Computed values

Within r2SCAN, PuIn5 in Cmmm is found to have a calculated band gap of 0.00 eV. SrBi5O9 in P1 was studied in HSE06, where its calculated band gap equals 1.57 eV. Within DD-r²SCANH with spin-orbit coupling, TlCu7Ga8O16 in P1 is found to have a calculated band gap of 2.63 eV. Within HSE06, ZrMo7S16 in Cm is found to have a calculated band gap of 0.16 eV. Within DD-RSH-CAM with spin-orbit coupling, orthorhombic SZO in Pnma is found to have a calculated band gap of 6.60 eV. tetragonal double perovskite Sr2CdWO6 in I4/m was studied in HSE06, where its calculated band gap equals 4.64 eV. HfZr2N4 in Pnma was studied in HSE06, where its calculated band gap equals 2.00 eV. ordered GaAs0.25P0.75 in P-43m was studied in an optimally tuned hybrid with spin-orbit coupling, where its calculated band gap equals 1.96 eV. In the lab, GaAs0.25P0.75 (alloy, F-43m) shows a band gap of 2.12 eV (300 K, indirect, single-crystal epitaxial film, optical measurement). Within HSE06, CaY2S4 in Pnma is found to have a calculated band gap of 2.42 eV. alpha-K2Hg3Ge2S8 was studied in HSE06, where its calculated band gap equals 2.44 eV. Experiment gives it a band gap of 2.64 eV (powder, 298 K, diffuse reflectance). Bi2(SeO3)2(SeO4) in C2/c was studied in HSEsol, where its calculated band gap equals 5.08 eV. Ca3Al2P4 in C2/c was studied in HSE06, where its calculated band gap equals 1.92 eV. NbS2Br2 in C2/m was studied in HSE06, where its calculated band gap equals 2.34 eV. marcasite iron ditelluride in Pnnm was studied in HSE06, where its calculated band gap equals 1.08 eV. Experimentally, FeTe2 (Pnnm) has a band gap of 0.35 eV (electrical transport). Ag2GaBS4 in I-4 was studied in evGW0, where its calculated band gap equals 3.06 eV. Within HSE06, Mo3S7Cl4 in P21/c is found to have a calculated band gap of 2.73 eV. BiTeO4 in Cc was studied in HSE06, where its calculated band gap equals 3.87 eV. Within r2SCAN, LaPt5Ge3 in Cmcm is found to have a calculated band gap of 0.00 eV. Within HSE06, Sr6CdHf(BO3)6 in R-3 is found to have a calculated band gap of 6.01 eV. Within r2SCAN, CeAuGe in P63mc is found to have a calculated band gap of 0.00 eV. PrCo2P2 in I4/mmm was studied in r2SCAN (remark: 4f levels left out), where its calculated band gap equals 0.00 eV. MgAl2Po4 in I-4 was studied in HSE06, where its calculated band gap equals 1.74 eV. Within r²SCAN+rVV10, MgZr(BO3)2 in R-3 is found to have a calculated band gap of 4.82 eV. inverse spinel LiAl5O8 was studied in HSE06, where its calculated band gap equals 7.45 eV.